Simulation summary

We ran SevenNet-0 (machine-learned potential) on NbSb₂O₇F (space group Cmmm, No. 65) and found that its shear modulus (Hill average) is 100.9 GPa, its Young's modulus (Hill average) is 257.3 GPa, its highest zone-centre vibration of the computed cell is 811.7 cm⁻¹, its Poisson's ratio (Hill average) is 0.276, its longitudinal speed of sound in a polycrystal is 7.632 km/s and its transverse speed of sound in a polycrystal is 4.247 km/s.

When a neutral Te vacancy in a sheet of SiTe2 (36-atom cell) is calculated with DFT-PBE, the work function is 4.81 eV.

We ran DFT-PBE on neutral lithium at an interstitial site (Liᵢ) in Sn₂GeSiO₈ (space group Cmm2, No. 35) (24-atom cell, from the pure elements) and found that its formation energy is -0.55 eV.

We ran DFT-PBEsol on the (110) facet of TiLaSi₂ (space group Pmn2₁, No. 31) (10.1 Å film) and found that its work function is 3.33 eV.

When an iron-for-manganese substitution (Fe_Mn) in β-V₂Mn₂O₇ (space group C2/m, No. 12) (1 in 6) is calculated with DFT-r2SCAN (remark: not the ground state; doubtful: the moment doesn't fit the electron count, so bands are partly filled on this k-mesh), the net spin moment of the cell is 29.27 μB and the largest spin moment on one atom is 3.972 μB.

We ran DFT-PBEsol on ZnCu (space group R3̄m, No. 166) and found that its volume is 12.2 Å³ per atom. In experiments on ZnCu (Pm-3m), the volume is 12.77 Å³/atom (diffraction).

We ran LAK on a chlorine-for-oxygen substitution (Cl_O) in perovskite SnBaO₃ (1 in 24) and found that its calculated widest gap near the Fermi level is 2.020 eV and its calculated gap between filled and empty levels is 0.000 eV. When undoped SnBaO3 (cubic perovskite, Pm-3m) is measured, the band gap is 3.17 eV (single crystal, 5 K, optical absorption).

When ordered Cs₀.₇₅Rb₀.₂₅F (space group Pm3̄m, No. 221) is calculated with DFT-PBEsol, the formation energy is -2.65 eV per atom.